{"formula": "NaNbO3", "sg": "Amm2", "xc": "GW (G₀W₀@PBE)", "calculated smallest direct gap [eV]": 4.364, "experiment": "NaNbO3 (Pbcm): smallest direct gap 4.45 eV (295 K, spectroscopic ellipsometry)"}